Calculations on Tl3AsS4 (No. 62) (using the r2SCAN-rVV10 relaxed structure) with HSE06 hybrid DFT yield a computed band-gap energy of 2.21 eV. Measurements on it find a band gap of 1.8 eV.

Calculations on Ir2Nd (No. 227) with DFT (PBEsol) yield a heat of formation of -0.68 eV/atom. As measured, it has a formation enthalpy of -0.701 eV per atom (give or take 0.016, by direct synthesis calorimetry).

With rVV10, we obtain for B1 potassium fluoride an isotropic shear modulus of 19.0 GPa, a polycrystalline Young's modulus E of 48.5 GPa, an aggregate Poisson's ratio of 0.280, a C11 of 82.1 GPa, a C12 of 14.2 GPa and a C13 of 14.2 GPa. Experiment gives it a shear modulus of 16.7 GPa (isotropic average of measured elastic constants), a Young's modulus of 41 GPa, a Poisson's ratio of 0.283 (rock salt, 300 K, Hill average of single-crystal constants, ultrasonic pulse), a C11 of 64.9 GPa (single crystal, 300 K) and a C12 of 14.6 GPa (NaCl structure, single crystal, 298 K, adiabatic, ultrasonic).

Calculations on lacunar spinel V4AlS8 (No. 216) with OFR2 yield a volume per atom of 16.8 Å³ per atom.